GdSiCl (P-3m1) was studied in r²SCAN+rVV10, where its volume equals 23 Å³ per atom.

triclinic Bi₃MoO₃₆Ta₁₂ (P1) was studied in r²SCAN, where its volume equals 13 Å³ per atom.

Within r²SCAN+D4, orthorhombic S₅Zr (Cmcm) is found to have a volume of 23 Å³ per atom.

Within r²SCAN, monoclinic Mg₃₂Rh₃₁ScSi₃₂ (Cm) (treated as non-magnetic) is found to have a volume of 15 Å³ per atom.

Within r²SCAN+U, trigonal As₂MgO₆ (P-31m) (treated as non-magnetic) is found to have a volume of 10 Å³ per atom.

BaPb4Zr5O15 (Cm) was studied in r²SCAN, where its volume equals 15 Å³ per atom.

hexagonal GaN₃Ti₄ (P6₃/mmc) was studied in r²SCAN, where its volume equals 11 Å³ per atom.

Within revTPSS, tetragonal In₃Sr₅ (I4/mcm) is found to have a volume of 39 Å³ per atom. Experiment gives it a volume of 39.25 Å³/atom (diffraction).

Within r²SCAN, monoclinic CoRhY₃ (P2₁/m) is found to have a volume of 23 Å³ per atom.

W4Re (Fmmm) was studied in r²SCAN, where its volume equals 16 Å³ per atom.

tetragonal Ga₃GeRhY (I4mm) was studied in r²SCAN, where its volume equals 18 Å³ per atom.

Within r²SCAN+rVV10, tetragonal CsLiTe₂Zn (I-4m2) is found to have a volume of 31 Å³ per atom.

Within r²SCAN, orthorhombic BiNb₅ (Cmmm) is found to have a volume of 19 Å³ per atom.

Within r²SCAN, Pd8ZnSb2 (R-3c) is found to have a volume of 16 Å³ per atom.

orthorhombic Pd₅Sc₆Tc (Cmmm) was studied in GGA-PBEsol, where its volume equals 17 Å³ per atom.

orthorhombic Ru₂SiY₂ (Immm) was studied in r²SCAN, where its volume equals 20 Å³ per atom.

Within r²SCAN, trigonal F₆KZn₂ (P-31m) is found to have a volume of 15 Å³ per atom.

Within r²SCAN, Zr(HPO4)2 (I41cd) is found to have a volume of 13 Å³ per atom.

Within r²SCAN, trigonal GaInSeSiTe (P3m1) is found to have a volume of 29 Å³ per atom.

monoclinic BiCu₁₆Ge₈Hg₆S₃₂Tl (Cm) (treated as non-magnetic) was studied in r²SCANh, where its volume equals 20 Å³ per atom.

monoclinic CaLaMgO₆Ta (P2₁) was studied in r²SCAN+rVV10, where its volume equals 12 Å³ per atom.

Within r²SCAN, hexagonal Ce₇Rh₃ (P6₃mc) is found to have a volume of 27 Å³ per atom.

triclinic B₂CaO₈Si₂ (P-1) was studied in r²SCAN, where its volume equals 8 Å³ per atom. Measurements on B2CaO8Si2 (Pnma) find a volume of 10.46 Å³/atom (diffraction).

Within r²SCAN+rVV10, Hf3ZrO8 (I-42m) is found to have a volume of 11 Å³ per atom.

Within r²SCANh, monoclinic CrO₆Sr₂W (C2/m) is found to have a volume of 12 Å³ per atom.

cubic Mg₃₂Se₃₁ (Pm-3m) (treated as non-magnetic) was studied in r²SCAN+rVV10, where its volume equals 20 Å³ per atom.

monoclinic AgCaZn (C2/m) was studied in OFR2, where its volume equals 21 Å³ per atom.

Cu2MnGeSe4 (Pmn21) was studied in r²SCAN, where its volume equals 22 Å³ per atom.

cubic La₃₂N₃₁P (Pm-3m) was studied in r²SCAN, where its volume equals 19 Å³ per atom.

hexagonal Mg₅Ni₉P₇ (P-6) was studied in r²SCAN, where its volume equals 13 Å³ per atom.

monoclinic ordered Ag₂Sn₀.₂₅Ge₀.₇₅SeS₂ (Cm) was studied in r²SCANh, where its volume equals 24 Å³ per atom.

monoclinic ordered Ta₀.₇₅Nb₀.₂₅VO₅ (Pm) was studied in r²SCAN, where its volume equals 16 Å³ per atom.